Ti4Mo3Rh in Pmmm by HISS -> computed band gap 0.0 eV
GaPbO<sub>3</sub> in #162, same cell size and shape as AlPbO<sub>3</sub> by evGW0@r2SCAN -> computed band gap 1.0 eV
BaHfV<sub>2</sub>O<sub>8</sub> in #164, ε<sub>biax</sub> = -1% in the (10-10) plane by HSE -> computed band gap 4.6 eV
CaHfN<sub>2</sub> in #129 by B3PW91 -> computed band gap 3.2 eV
SrZn<sub>2</sub>Ge<sub>2</sub> in #164 by HSE12 -> computed band gap 0.0 eV; vs experiment: SrZn2Ge2 (I4/mmm): band gap 0 eV (metallic, no gap)
Ag<sub>2</sub>TeO<sub>4</sub> (silver tellurate) in #70 by GGA-PBEsol -> computed band gap 0.0 eV
InNiF<sub>6</sub> in #148, uniaxially strained by +3% along [0001] by HSE (remark: doubtful: the run may have ended in a false, metastable or unconverged electronic or spin state) -> computed band gap 2.0 eV
AgTlSe in Pnma by GGA-PBEsol -> computed band gap 0.4 eV
Mg<sub>8</sub>NiRh<sub>3</sub> in #12 by r2SCAN+rVV10 -> computed band gap 0.0 eV
CaZr2Ag2 in I4/mmm by MS1 -> computed band gap 0.0 eV
NbTi3N4 in Pmmm, on the lattice of HfTi3N4 by HISS -> computed band gap 0.0 eV
AlHf<sub>4</sub>N<sub>4</sub> in #87, pressurized to 16 GPa by GGA-PBEsol -> computed band gap 0.0 eV
CdHg<sub>2</sub>Se<sub>2</sub>Te in #44 by HSE -> computed band gap 0.3 eV
In<sub>2</sub>Ga<sub>3</sub>P<sub>2</sub>As<sub>3</sub> in #44, ε<sub>biax</sub> = +2% in the (001) plane by DFT-LDA (remark: doubtful: the gap is so narrow that the bands may be crossed or inverted) -> computed band gap 0.0 eV
NaCaP in #129 by HSE -> computed band gap 2.1 eV
Ta<sub>3</sub>NbPt in #8 by GGA-PBEsol -> computed band gap 0.0 eV
AlB<sub>4</sub>N<sub>5</sub> in #160, pressurized to 20 GPa by r2SCANh -> computed band gap 4.1 eV
CaC2N2Se2 in C2/c by GGA-PBEsol -> computed band gap 2.8 eV
Hf2ZrAg in P4/mmm, on the lattice of Hf2NbAg by HISS (remark: doubtful: it relaxed to a cell whose proportions differ from the given one's by over 8%) -> computed band gap 0.0 eV
K<sub>3</sub>SbTe<sub>3</sub> in #160 by evGW0@PBEsol -> computed band gap 2.0 eV
ScAlCO in #186, +1.6% axial strain along [1-100] at fixed cross-section by GGA-PBEsol -> computed band gap 1.1 eV
Ge5Si3 in Pm, +3.6% biaxial strain in the (001) plane, other dimensions held by DFT-LDA -> computed band gap 0.0 eV
MgCu<sub>2</sub>GeTe<sub>4</sub> in #121 by optPBE-vdW -> computed band gap 0.0 eV
InSbSeTe<sub>2</sub> in #12, uniaxially strained by +2% along [010] by BEEF-vdW -> computed band gap 0.2 eV
LaPtBi (lanthanum platinum bismuthide) in #216, same cell size and shape as ScPtBi by r²SCAN (remark: doubtful: two programs disagree under PBEsol) -> computed band gap 0.6 eV
Ag<sub>4</sub>Al<sub>3</sub> in #71 by LDA (VWN) -> computed band gap 0.0 eV
Ga<sub>2</sub>Al<sub>5</sub>P<sub>4</sub>Sb<sub>3</sub> in #160 by HSE -> computed band gap 0.6 eV
anatase titanium dioxide in #141, uniaxially strained by +1% along [110] by HSE -> computed band gap 3.6 eV; vs experiment: unstrained TiO2 (anatase, I41/amd): band gap 3.25 eV
Ba<sub>2</sub>RuZnO<sub>6</sub> in #225, uniaxially strained by +1% along [111] by HSE (remark: not the ground state; doubtful: the run may have ended in a false, metastable or unconverged electronic or spin state) -> computed band gap 0.0 eV
HfAg<sub>5</sub> in #123 by r²SCAN -> computed band gap 0.0 eV
Al7PAs5Sb in R3m by r²SCAN -> computed band gap 0.7 eV
Hf<sub>2</sub>MnRh in #123, uniaxially strained by -1.6% along [110] by PBEsol+DMFT -> computed band gap 0.0 eV